{"formula": "PtNi3Ge2Si2", "sg": "Pm", "case": "+1% uniaxial strain along [010], other dimensions held", "xc": "DFT (PBE)", "mean density of states in a window of roughly ±0.4 eV centred on EF [states/eV per atom]": 0.307}
{"formula": "TiTaSi2 (titanium tantalum silicide)", "sg": "#71", "case": "+2% (010) biaxial strain", "xc": "DFT-LDA", "mean density of states in a window of roughly ±0.2 eV centred on EF [states/eV per atom]": 0.553, "Fermi velocity averaged over the Fermi surface [10⁵ m/s]": 5.194}
{"formula": "GeSiCSn", "sg": "#8", "case": "+0.75% (100) biaxial strain", "xc": "DFT-LDA", "mean density of states in a window of roughly ±0.2 eV centred on EF [states/eV per atom]": 0.253, "strain-induced change in total energy [meV per atom]": 0.950, "average in-plane normal stress (+ tensile, − compressive) [GPa]": 1.029}
{"formula": "ordered TaAs0.5P0.5", "sg": "#44", "case": "uniaxial strain ε = +0.75% along [100]", "xc": "DFT (PBE)", "calculated bandgap [eV]": 0.00}
{"formula": "LiTlGe", "sg": "P63mc", "xc": "PW91", "mean density of states in a window of roughly ±0.2 eV centred on EF [states/eV per atom]": 0.200}
{"formula": "Hg2SeTe", "sg": "P3m1", "xc": "vdW-DF-C09", "frequency of the lowest Γ-point optical mode (negative values denote imaginary frequencies) [1/cm]": 24.65}
{"formula": "Ni-Au-In compound Ni2AuIn3", "sg": "#65", "xc": "DFT-LDA", "V/N [Å^3/atom]": 17.9}
{"formula": "Sn2ZrHfO6", "sg": "P4/mmm", "xc": "DFT (PBEsol)", "remark": "doubtful", "electron band mass [m_e]": 0.25}
{"formula": "Hf3ZrO8", "sg": "I-42m", "xc": "mBJ", "remark": "doubtful", "electron band mass [m_e]": 1.42}
{"formula": "HfZr5N6", "sg": "P-6m2", "case": "+2.4% biaxial strain in the (11-20) plane, other dimensions held", "xc": "DFT (PBE)", "mean density of states in a window of roughly ±0.4 eV centred on EF [states/eV per atom]": 0.304, "strain-induced change in total energy [meV per atom]": 24.48, "average in-plane normal stress (+ tensile, − compressive) [GPa]": 13.10}
{"formula": "In", "sg": "#139", "xc": "PBE+D3", "calculated bandgap [eV]": 0.00, "lab value": "band gap 0 eV (a metal, no gap)"}
{"formula": "LaIrGe3 (lanthanum iridium germanide)", "sg": "#107", "case": "-1% (001) biaxial strain", "xc": "DFT (PBEsol)", "mean density of states in a window of roughly ±0.2 eV centred on EF [states/eV per atom]": 0.293, "strain-induced change in total energy [meV per atom]": 2.525, "average in-plane normal stress (+ tensile, − compressive) [GPa]": -2.023}
{"formula": "Ti4AlC2Sb", "sg": "#187", "xc": "DFT (PBEsol)", "V/N [Å^3/atom]": 14.1}
{"formula": "rutile-type IrO2", "xc": "PET-OMat-S (machine-learned potential)", "V/N [Å^3/atom]": 11.0, "lab value": "volume 10.68 Å³/atom (diffraction)"}
{"formula": "ordered PbS0.5Se0.5", "sg": "#25", "xc": "DFT (PBE)", "E_f [eV/atom]": -0.55}
{"formula": "KBa4Sb3O", "sg": "#140", "case": "-1.5% (010) biaxial strain", "xc": "DFT (PBE)", "V/N [Å^3/atom]": 36.4}